Al6 Ni1 Ru1 [#187] was studied in PET-OMat-S (machine-learned potential), where its cell volume per atom equals 15 A^3/atom. Within CHGNet 0.3.0 (machine-learned potential), cubic PbHfO3 [Pm-3m] (at 2 GPa) is found to have a cell volume per atom of 14 A^3/atom. Measurements on PbHfO3 (Pbam) at ambient pressure find a volume of 14.10 Å³/atom (100 K, diffraction). copper zinc tin sulfide (Cu2ZnSnS4) [#121] (+0.8% biaxial strain in the (100) plane) was studied in DFT-PBE, where its c-axis length equals 11.05 Å, its ρ equals 4.438 g cm⁻³, its average nearest-neighbor distance ⟨dNN⟩ equals 2.347 Å, its shortest Cu–neighbor distance in the first coordination shell equals 2.319 Å and its distance from copper to the furthest atom in its first coordination sphere equals 2.321 Å. In the lab, unstrained Cu2ZnSnS4 (kesterite, I-42m) shows a = 5.427, c = 10.848 Å (powder, X-ray diffraction) and a density of 4.567 g/cm³ (powder, X-ray density, X-ray diffraction). cubic indium(III) nitride (-2% biaxial strain in the (001) plane) was studied in PET-OMat-S (machine-learned potential), where its lowest optical phonon frequency at Γ (imaginary shown as negative) equals 439.0 1/cm. Within DFT-PBE, Pt3Fe [P4/mmm] (+3.6% biaxial strain in the (001) plane) is found to have an a of 4.059 Å, a c-axis length of 3.703 Å, a ρ of 17.45 g cm⁻³, an average nearest-neighbor distance ⟨dNN⟩ of 2.747 Å, a shortest Pt–neighbor distance in the first coordination shell of 2.747 Å and a distance from platinum to the furthest atom in its first coordination sphere of 2.870 Å. In experiments on unstrained Pt3Fe (isoferroplatinum, Pm-3m), the density is 18.41 g/cm³ (calculated from X-ray cell). Within LDA+U, C2 K2 O6 Sr1 [#166] is found to have a bulk modulus B0 of 59 GPa. A two-dimensional (2D) nanosheet of Bi1 Sb1 Te3 was studied in HSE06@PBE (remark: doubtful), where its ionisation energy equals 5.2 eV. Cd2 Hg3 Se2 Te3 [#8] was studied in revPBE, where its cell volume per atom equals 34 A^3/atom. Ge1 O6 Si2 [#21] was studied in PBE+D3(BJ), where its cell volume per atom equals 15 A^3/atom. Within PET-OMat-S (machine-learned potential), ordered InAs0.5Sb0.5 [#156] (-3% uniaxial strain along [0001]) is found to have an E_strained − E_unstrained of 7.250 meV per atom and a σ_uniaxial (tensile > 0) of -2.293 GPa. Within PBE+D4, sulphur (S) [#154] is found to have a relative energy vs. the Pm-3m polymorph of -422.2 meV per atom. Within RPBE, rock-salt zirconium mononitride (+4.5% biaxial strain in the (110) plane) is found to have a cell volume per atom of 13 A^3/atom. Experimentally, unstrained ZrN (Fm-3m) has a volume of 11.99 Å³/atom (diffraction). Within DFT-PBE, Ge1 Pb1 S1 Se1 [#31] (+3% shear strain between [001] and [100]) is found to have a theoretical band gap Eg of 0.4 eV. CuPt-ordered In0.5Ga0.5P (+1% uniaxial strain along [0001]) was studied in HSE06@PBE, where its theoretical Eg^dir equals 1.417 eV. When unstrained In0.5Ga0.5P (CuPt-ordered, R3m) is measured, the band gap is 1.85 eV (298 K, ordered alloy, smallest gap observed). B3 N4 Sb1 [#25] (on the lattice of AlB3N4) was studied in DFT (LDA), where its density of states N(E) averaged over approximately EF ± 0.2 eV equals 0.364 states/eV per atom. Within hybrid DFT (HSE06), Ca2Bi2Se5 [P-3m1] (on the lattice of Pb2Bi2Se5) is found to have a theoretical Eg^dir of 1.478 eV. K2VNbO6 [P4/mmm] was studied in DFT-PBEsol (remark: doubtful: the gap is so narrow that the bands may be crossed or inverted), where its theoretical band gap Eg equals 0.1 eV. Al2 As5 Ga4 Sb1 [#6] was studied in DFT-PBEsol, where its a equals 7.035 Å, its lattice constant b equals 4.067 Å, its c-axis length equals 9.950 Å, its ρ equals 4.838 g cm⁻³, its average nearest-neighbor distance ⟨dNN⟩ equals 2.464 Å and its lattice angle β of the conventional cell equals 90.08 degrees. Ca1 Fe2 O12 Si4 [#5] was studied in HSE03 (remark: not the ground state), where its magnetic moment equals 0.5 μB/atom. Within DFT (r2SCAN), gallium-II [#220] (-0.8% uniaxial strain along [111]) is found to have an a of 5.977 Å, a ρ of 6.506 g cm⁻³, an average nearest-neighbor distance ⟨dNN⟩ of 2.785 Å, a shortest Ga–neighbor distance in the first coordination shell of 2.785 Å, a distance from gallium to the furthest atom in its first coordination sphere of 2.805 Å and an average lateral strain of 0.351 %. As measured, unstrained Ga (orthorhombic, A11, Cmce) has a density of 5.907 g/cm³. Within DFT-PBEsol, Ge3 Si1 Sn2 [#156] (+0.75% biaxial strain in the (0001) plane) is found to have an E_strained − E_unstrained of 1.066 meV per atom and a mean biaxial stress (tension positive) of 1.010 GPa. Al1 As1 Bi1 Ga1 [#25] was studied in DFT-PBE, where its a equals 4.290 Å, its lattice constant b equals 4.306 Å, its c-axis length equals 6.115 Å, its ρ equals 5.596 g cm⁻³ and its average nearest-neighbor distance ⟨dNN⟩ equals 2.593 Å. SnSiGe2 [Cm] (Cm order with 44% unlike pairs) was studied in DFT (r2SCAN) (remark: doubtful: it includes the strain energy of another functional's geometry), where its configurational energy relative to the ordered Cm structure containing 61% unlike pairs equals 19.78 meV per atom. SrSnHf2O6 [P4/mmm] was studied in PET-OMAD-S (machine-learned potential), where its cell volume per atom equals 14 A^3/atom. Within SevenNet-l3i5 (machine-learned potential), Al3 O6 Y1 [#12] is found to have a lowest optical phonon frequency at Γ (imaginary shown as negative) of 124.0 1/cm. P1 Pb1 Pt2 Y1 [#129] was studied in PET-MAD-S 1.6 (machine-learned potential) (remark: without LO-TO splitting), where its highest Γ-point phonon frequency equals 288 1/cm. Within revTPSS, Y-123 (YBa2Cu3O7) (remark: doubtful) is found to have a density of states N(E) averaged over approximately EF ± 0.4 eV of 0.297 states/eV per atom. Within DFT-PBE, Pb4SeTe3 [R-3m] is found to have a theoretical Eg^dir of 0.715 eV. Within DFT-PBE, As2 Ca1 Pd2 [#139] (+1% biaxial strain in the (001) plane) is found to have a density of states N(E) averaged over approximately EF ± 0.2 eV of 0.391 states/eV per atom, an E_strained − E_unstrained of 0.990 meV per atom and a mean biaxial stress (tension positive) of 0.824 GPa. Within DFT (r2SCAN), Pb3 Sn2 Te6 Zn1 [#99] is found to have a cell volume per atom of 33 A^3/atom. K2CoMnF7 [Imma] was studied in DFT (r2SCAN), where its magnetic moment equals 0.1 μB/atom. B2 cobalt aluminide was studied in PW91, where its cell volume per atom equals 12 A^3/atom.